Simulation summary

Q: What does GGA-PBEsol give for DyNaS2 (space group R-3m)?
A: The magnetic moment per atom is 1.25 Bohr magnetons per atom.

Task: estimate the r2SCAN meta-GGA result for CoTlCl3 (space group P63/mmc) (-1.6% biaxial strain in the (10-10) plane).
Answer: magnetic moment per atom 0.60 Bohr magnetons per atom

Q: What does optB86b-vdW give for Ti3Te4 (space group R-3m)?
A: The magnetic moment per atom is 0.46 Bohr magnetons per atom.

Q: What does AM05 give for inverse Heusler GaCoFe2?
A: The magnetic moment per atom is 1.24 Bohr magnetons per atom.
When GaCoFe2 (L2_1, Fm-3m) is measured, the saturation moment per atom is 1.27 μB.

Task: estimate the AM05 result for AlNiCrTi (space group F-43m) (-1.2% uniaxial strain along [001]).
Answer: magnetic moment per atom 0.27 Bohr magnetons per atom

Task: estimate the TM result for Ti2Ta4CN5 (space group P3m1).
Answer: magnetic moment per atom 0.12 Bohr magnetons per atom

Q: What does GGA-PBEsol give for Fe3Co2 (space group C2/m) (-2.4% biaxial strain in the (001) plane)?
A: The magnetic moment per atom is 2.19 Bohr magnetons per atom.

Task: estimate the r2SCAN meta-GGA result for Zn4CoMn (space group P4/mmm) (-1% uniaxial strain along [100]).
Answer: magnetic moment per atom 0.87 Bohr magnetons per atom

Q: What does PBEsol+U give for AgCuF6 (space group R-3) (+2.4% biaxial strain in the (11-20) plane, other dimensions held) (remark: doubtful: a missing or small moment may come from starting with too little spin, or none)?
A: The magnetic moment per atom is 0.00 Bohr magnetons per atom.

Task: estimate the r2SCAN+rVV10 result for 1T-MnSe2 (space group P-3m1).
Answer: magnetic moment per atom 1.01 Bohr magnetons per atom
In the lab, MnSe2 (P-3m1) shows a saturation moment per atom of 1.3 μB (monolayer, film, approximate, MBE-grown on GaSe-seeded GaAs).

Task: estimate the GGA-PBEsol result for VZr2C2N (space group I4/mmm) (on the lattice of Zr2TaC2N).
Answer: magnetic moment per atom 0.04 Bohr magnetons per atom

Q: What does vdW-DF-C09 give for YFeO3 (space group R-3c) (on the lattice of LaFeO3)?
A: The magnetic moment per atom is 0.80 Bohr magnetons per atom.

Task: estimate the TM result for full-Heusler Co2FeGe.
Answer: magnetic moment per atom 1.46 Bohr magnetons per atom
Experiment gives it a net moment of 1.44 μB/atom.

Task: estimate the r2SCAN meta-GGA result for VTiZrN3 (space group P312).
Answer: magnetic moment per atom 0.32 Bohr magnetons per atom

Q: What does GGA-PBEsol give for VZn2O4 (space group C2/m)?
A: The magnetic moment per atom is 0.14 Bohr magnetons per atom.

Q: What does GGA-PBEsol give for CoAuK2O4 (space group Pm)?
A: The magnetic moment per atom is 0.00 Bohr magnetons per atom.

Task: estimate the r2SCAN meta-GGA result for BaMn2SbAs (space group I4mm) (remark: not the ground state; doubtful: it relaxed to a cell whose proportions differ from the given one's by over 8%).
Answer: magnetic moment per atom 1.85 Bohr magnetons per atom

Task: estimate the PBEsol+SOC result for A15 Fe (space group Pm-3n) (+1.2% biaxial strain in the (001) plane) (remark: doubtful: the result may owe much to the strain of another method's geometry).
Answer: magnetic moment per atom 2.39 Bohr magnetons per atom
When unstrained Fe (Im-3m) is measured, the saturation moment per atom is 2.216 μB (near 0 K).

Q: What does LDA (VWN) give for ZnIrBa2O6 (space group Fm-3m) (at 12 GPa) (remark: not the ground state)?
A: The magnetic moment per atom is 0.16 Bohr magnetons per atom.

Task: estimate the r2SCAN meta-GGA result for Ti3NbCN3 (space group P3m1) (remark: doubtful: two programs disagree under PBEsol).
Answer: magnetic moment per atom 0.29 Bohr magnetons per atom

Q: What does GGA-PBEsol give for L12 Pt3Fe (remark: not the ground state)?
A: The magnetic moment per atom is 1.05 Bohr magnetons per atom.
When Fe0.25Pt0.75 (alloy, Fm-3m) is measured, the saturation moment per atom is 0.94 μB (4.2 K, magnetization).

Q: What does WC give for GaMn (space group Cmcm)?
A: The magnetic moment per atom is 1.42 Bohr magnetons per atom.

Q: What does r2SCAN meta-GGA give for SnMnLi2Se4 (space group I-4) (+1.5% biaxial strain in the (001) plane)?
A: The magnetic moment per atom is 0.00 Bohr magnetons per atom.

Q: What does rVV10+SOC give for VPt2S3Se3 (space group P3m1)?
A: The magnetic moment per atom is 0.13 Bohr magnetons per atom.